Computed values

1. NaMgAs (P4/nmm, no. 129): r²SCAN mean atomic volume 22.9 A^3/atom [experimental value: volume 23.18 Å³/atom (diffraction)]